Crystal & Space group & Case & measured & Method & Remark & Result \\
\hline
Fe1 Pd3 Pt5 & Imm2 & spins alternating (001) planes & - & DFT-r2SCAN & - & theoretical energy gap 0.00 eV \\
Bi1 La1 O6 Sr1 Zr1 & R3 & - & - & r2SCANh & - & energy at which optical absorption first reaches 10 per micrometre 5.122 eV; optical reflectivity at a wavelength of 589 nm 12.73 %; index of refraction n for 589 nm light 2.110; Im(ñ) at 589 nm 0.000; index of refraction n for 193 nm light 2.967; Im(ñ) at 193 nm 0.916 \\
SbO2IF8 & P21/c & at 4 GPa & SbO2IF8 (P21/c) at ambient pressure: volume 14.60 Å³/atom (diffraction) & HSE06+D3(BJ) & - & V/N 12.1 Å³ per atom \\
Hg1 S4 Sn1 Zn2 & I$\bar{4}$2m & -3% biaxial strain in the (001) plane, other dimensions held & - & DFT-HSE06 & - & theoretical lowest direct bandgap 2.197 eV; harmonic mean of the directional hole effective masses 1.380 m_e; strain energy 17.74 meV per atom; average in-plane normal stress (+ tensile, − compressive) -3.984 GPa \\
Co1 Ge1 Mo1 & Pnma & - & - & SevenNet-l3i5 (machine-learned potential) & - & V/N 13.5 Å³ per atom \\
Cr1 Mn1 V8 & C2/m & - & - & DFT-r2SCAN & - & near-Fermi-level density of states (DOS, window half-width ≈ 0.2 eV) 1.199 states/eV per atom \\
tripotassium hexafluoroaluminate (K$_3$AlF$_6$) & Fm$\bar{3}$m & +2% biaxial strain in the (001) plane & - & HSEsol & - & theoretical lowest direct bandgap 8.248 eV \\
Cd1 O8 Sc4 Sr1 & P$\bar{3}$1m & - & - & SCAN+rVV10 & - & V/N 16.2 Å³ per atom \\
Mo2 S1 Se3 & Pmm2 & - & - & rVV10 & - & enthalpy of formation -0.68 eV per atom \\
calcite-type aluminium orthoborate & - & - & - & DFT-PBEsol & doubtful: two programs disagree under PBEsol & index of refraction n for 193 nm light 2.176; Im(ñ) at 193 nm 0.021 \\
Al1 Bi2 O6 Ru1 & R$\bar{3}$ & +1.5% biaxial strain in the (0001) plane, other dimensions held & - & DFT-r2SCAN & - & magnetic moment 0.10 μB/atom \\
C2 Cr3 Hf1 N2 & C2/m & - & - & rMS-RPBEl & - & near-Fermi-level density of states (DOS, window half-width ≈ 0.2 eV) 0.383 states/eV per atom \\
Ba2GaTaO6 & Fm-3m & - & - & DD-RSH-CAM & - & theoretical energy gap 6.52 eV \\
Mo2 V3 Zr2 & R$\bar{3}$m & - & - & DFT-HSE06 & - & theoretical energy gap 0.00 eV \\
Ag1 In1 Se3 Zn1 & Cm & - & - & SOGGA & - & enthalpy of formation -0.41 eV per atom \\
Fe3 Mn2 Zn3 & Pmmm & - & - & MACE-MPA-0 (machine-learned potential) & - & Hill-averaged shear modulus G$_H$ 52.68 GPa; Hill-averaged Young's modulus 138.1 GPa; isotropic Poisson ratio (VRH) 0.310; v$_L$ (polycrystal) 5.003 km s⁻¹; transverse elastic wave velocity in the polycrystal 2.623 km s⁻¹; Debye temperature from elastic constants 373.1 K \\